DFT results

## beta-tin nitride (P6_3/m)
DFT-PBEsol results
volume: 17.0 Å^3/atom

## Ti2CN (P4/mmm), at p = 8 GPa
LAK results
volume: 9.8 Å^3/atom

## CsNiBF6 (Imma)
PBE+U results
volume: 13.0 Å^3/atom

## PdPtCo2O4 (P2/m), +2.25% biaxial strain in the (010) plane
PET-MAD-S 1.6 (machine-learned potential) results
volume: 10.5 Å^3/atom

## Ti4AgCu3 (Amm2), -1% biaxial strain in the (001) plane
PET-MAD-S 1.6 (machine-learned potential) results
volume: 14.7 Å^3/atom

## Y3Pd4 (R-3)
PET-OMat-S (machine-learned potential) results
volume: 20.9 Å^3/atom

## ordered Pt2Ge0.5Sn0.5 (P-6m2)
PET-MAD-S 1.6 (machine-learned potential) results
volume: 16.2 Å^3/atom

## silicon carbide (Cm)
AM05 results
volume: 10.5 Å^3/atom
expt.: SiC (R3m): volume = 10.33 Å³/atom (diffraction)

## BaSrHfZrO6 (F-43m), (001) biaxial strain, ε = +2%
DFT-r2SCAN results
volume: 14.8 Å^3/atom

## In3GaP4 (Cm), -1.5% biaxial strain in the (001) plane
PET-OMat-S (machine-learned potential) results
volume: 24.5 Å^3/atom

## CrCS (Pmn2_1), (001) biaxial strain, ε = +1.6%
DFT-PBEsol results
volume: 11.0 Å^3/atom

## Cr2WMoN4 (P3m1), (0001) biaxial strain, ε = +2.4%
DFT-PBE results
volume: 9.5 Å^3/atom

## Sn8S2Se5Te (Pm)
rev-vdW-DF2 results
volume: 27.3 Å^3/atom

## ZnVF5 (C2/c)
PBE+U results
volume: 13.3 Å^3/atom

## TiO2 (P6222)
DFT-r2SCAN results
volume: 19.8 Å^3/atom
expt.: TiO2 (P42/mnm): volume = 10.39 Å³/atom (diffraction)

## Ag (R-3m), -1.5% uniaxial strain along [1-100]
PET-OMAD-S (machine-learned potential) results
volume: 16.5 Å^3/atom
expt.: unstrained Ag (Fm-3m): volume = 17.05 Å³/atom (293 K, diffraction)

## L12 Pt3Fe
DFT-r2SCAN results
remark: not the ground state
volume: 14.7 Å^3/atom
expt.: volume = 14.42 Å³/atom (diffraction)

## Au7In3Sn2Bi3 (P3m1)
DFT-PBE results
volume: 25.3 Å^3/atom

## ZnTiO3 (Pm-3m), at 8 GPa
PET-OMAD-S (machine-learned potential) results
volume: 10.5 Å^3/atom

## CuPt-ordered InGaSb2 (R3m)
PET-MAD-S 1.6 (machine-learned potential) results
volume: 32.0 Å^3/atom

## GaAlP2 (P3m1), +1.2% biaxial strain in the (11-20) plane
GFN1-xTB (tight binding) results
volume: 22.3 Å^3/atom

## Ga3Nb3N8 (Pm), (100) biaxial strain, ε = +1%
PET-MAD-S 1.6 (machine-learned potential) results
volume: 14.1 Å^3/atom

## Sr2MnFeO6 (P4/mmm), (100) biaxial strain, ε = -1.6%
PW91 results
volume: 11.2 Å^3/atom

## MoFeB2 (Pmc2_1)
RPBE results
volume: 9.5 Å^3/atom

## Pb3Mn2O7 (I4/mmm)
PBE+U results
volume: 13.2 Å^3/atom

## LiNbO3 (Pnma)
SevenNet-l3i5 (machine-learned potential) results
volume: 11.1 Å^3/atom
expt.: LiNbO3 (R3c): volume = 10.61 Å³/atom (293 K, diffraction)

## Zn3SSe2 (I-4m2)
DFT-r2SCAN results
volume: 21.6 Å^3/atom

## MnNiCl2I2 (Cm), +2.4% uniaxial strain parallel to [001]
rev-vdW-DF2 results
volume: 26.0 Å^3/atom

## In5BP6 (Cm)
DFT-r2SCAN results
volume: 22.8 Å^3/atom

## Fe3CoNi2 (Pmmm), at p = 5 GPa
CHGNet 0.3.0 (machine-learned potential) results
volume: 10.6 Å^3/atom

## Hf2Mo3N5 (I4/mmm)
DFT (LDA) results
volume: 10.4 Å^3/atom

## Ge5Si9 (R3m), (10-10) biaxial strain, ε = -3%
MACE-MPA-0 (machine-learned potential) results
volume: 20.5 Å^3/atom